Simulation summary

As₃CdFeSbSn₂ in Cm
functional: r2SCAN
remark: not the ground state
V/N: 28 A^3/atom

AgN₂NaO₆ in R3̄
functional: r2SCAN
effective mass of electrons: 2.09 mₑ

SiP in R-3m
functional: PBEsol+D3(BJ)
remark: without LO-TO splitting
ω_max(Γ): 554 cm^-1
expt.: SiP (Cmc21): highest zone-centre phonon 554 cm⁻¹ (polarised Raman)

calcium titanate-type Al₂MgO₄, uniaxial strain ε = +0.5% along [001]
functional: rigid-ion Morse (force field)
strain energy per atom: 0.197 meV per atom
uniaxial stress (tension positive): 1.503 GPa